Compound; Symmetry; Case; Functional; Remark; Magnetic moment [μB per atom]; expt.
AgMnSi3O8; Pc, #7; -; PBE+U; -; 0.31; -
ThCr2Si2-type LaCo2P2; I4/mmm; spins alternating (100) planes; PBE; -; 0.00; LaCo2P2 (I4/mmm): net moment 0.184 μB/atom (at 2 K, from Arrott plots of the magnetisation, on a single crystal)
SrV2O4; Cmc21; -; r2SCAN; -; 0.57; -
VSnS3Se; P21/m, #11; uniaxial ε_[001] = +1.5%, ε_⊥ = 0; PBE+D3(BJ); -; 0.13; -
Fe2Ni; P-3m1; -; WC; -; 1.93; -
B20 manganese silicide; -; uniaxially strained by +0.8% along [111]; LDA; -; 0.31; "unstrained MnSi (B20, P213): saturation moment per atom 0.2 μB (spontaneous moment per Mn; helimagnetic in zero field)"
LaCrGe3; P63/mmc, #194; -; r²SCAN+rVV10; -; 0.38; saturation moment per atom 0.24 μB (hexagonal, magnetization)
K2NiGaF7; Imma, #74; -; r2SCAN; -; 0.00; -
SmAuSi; P4/nmm, #129; -; PBE; -; 1.93; -
NiBrI; R3m; -; rev-vdW-DF2; -; 0.00; -
V2CoP2; Pnnm, #58; -; PBE; -; 0.00; -
Ba2CuS3; P-6, #174; fixed Ba2CuSe3 cell; PBEsol; -; 0.16; -
NdPt5; P6/mmm, #191; uniaxial ε_[0001] = +2%, ε_⊥ = 0; revPBE; -; 0.52; -
Mn2FeSi; Fm-3m, #225; -; r2SCAN; not the ground state; 2.04; -
Mg2MnFe2O5; P1; -; PBE+U; -; 0.00; -
Mn2SeTe; P-6m2, #187; (0001) in-plane biaxial strain of +1.2%; PBEsol; -; 0.00; -
FeCoMn2; F-43m, #216; -; PBEsol; -; 1.69; -
Zr10NiSnSb4; I422, #97; -; PBE; -; 0.00; -
NiAs2O6; P-31m, #162; -; PBEsol; -; 0.22; -
MnCd3; P4/mmm; -; vdW-DF2; -; 0.00; -
TiTaO4; I-4m2, #119; -; PBE; -; 0.13; -
PbFe2SnO6; P4/mmm; -; LDA; -; 0.46; -
MnNiB2P2; Pm; +2.4% biaxial strain in the (010) plane, other dimensions held; PBEsol; -; 0.33; -
CsFeTe2; C2/c, #15; -; PBE; -; 0.00; -
Li2IrFeO4; R-3m, #166; P = 1.5 GPa; PBE; doubtful: the run may have ended in a false, metastable or unconverged electronic or spin state; 0.26; -
Mn2SbPb; P-6m2; -; r2SCAN; -; 1.76; -
Li2Mn2Si2O7; Ama2, #40; -; r2SCAN; -; 0.00; -
Hg3Fe4O6F6; I-42m, #121; -; r2SCAN; -; 0.00; -
Cs2VOF5; Cmcm, #63; -; r2SCAN; -; 0.00; -
LiLaRu2O6; P4/mmm, #123; -; SCAN; doubtful; 0.40; -
ScTaTi4; F-43m, #216; -; PBEsol; -; 1.05; -
Sc2TiBiO6; R3; +2.4% biaxial strain in the (11-20) plane, other dimensions held; PBEsol; -; 0.10; -